Computed values

When a substitutional Sn impurity at the Bi site (next to 6 Se) in laitakarite (Bi4Se3) in R-3m (substituted fraction x = 1/16) is calculated with DFT (LDA) (remark: doubtful: it includes the strain energy of another functional's geometry), the substitution energy is -0.13 eV. When neutral antisite Ta on the W sublattice in orthorhombic W2Ta3 in Fmmm (Ta-rich case, periodic cell with 35 atoms) is calculated with DFT (r2SCAN), the defect formation energy is -0.10 eV. When tetragonal SrCdSbF in P4/nmm is calculated with RPBE, the bulk modulus is 39 GPa. We ran DFT (LDA) on the (001) surface of moganite (SiO2) in C2/c (3.4 Å film) and found that its calculated smallest direct gap is 5.945 eV. Experimentally, bulk SiO2 (P42/mnm) has an optical gap of 8.75 eV (single crystal, 290 K, optical absorption threshold).